Q: What does SevenNet-0+D3(BJ) (machine-learned potential) give for cubic GaP?
A: The volume is 20.1 Å³ per atom.
Experiment gives it a volume of 20.24 Å³/atom (diffraction).

Q: What does GGA-PBE give for ZnCdPb$_2$SnSe$_5$ (space group Cm, #8)?
A: The volume is 27.0 Å³ per atom.

Q: What does PBE+D3(BJ) give for Cd2SSe (space group P3m1)?
A: The volume is 27.2 Å³ per atom.

Q: What does GGA-PBE give for RbO (space group Immm, #71)?
A: The volume is 23.8 Å³ per atom.

Task: estimate the GGA-PBE result for NbTaK$_2$O$_6$ (space group R3m, #160).
Answer: volume 13.2 Å³ per atom

Task: estimate the GGA-PBEsol result for InAl$_2$N$_3$ (space group Cmc2$_1$, #36).
Answer: volume 12.0 Å³ per atom

Task: estimate the LDA result for TaAsCl (space group R3m, #160).
Answer: volume 18.9 Å³ per atom

Task: estimate the SCAN result for Na$_3$KTe$_2$O$_6$ (space group P$\bar{3}$, #147).
Answer: volume 16.0 Å³ per atom

Task: estimate the LDA result for SnHfSr$_2$O$_6$ (space group I4/m, #87).
Answer: volume 13.0 Å³ per atom

Q: What does r²SCAN give for CrMgO$_4$ (space group I4$_1$/amd, #141)?
A: The volume is 11.3 Å³ per atom.
When CrMgO4 (Cmcm) is measured, the volume is 11.78 Å³/atom (diffraction).

Q: What does CHGNet 0.3.0 (machine-learned potential) give for wurtzite GaN (space group P63mc)?
A: The volume is 11.7 Å³ per atom.
Measurements on it find a volume of 11.52 Å³/atom (diffraction).

Task: estimate the LDA result for Ru$_3$AlHf$_2$ (space group P$\bar{3}$m1, #164).
Answer: volume 15.0 Å³ per atom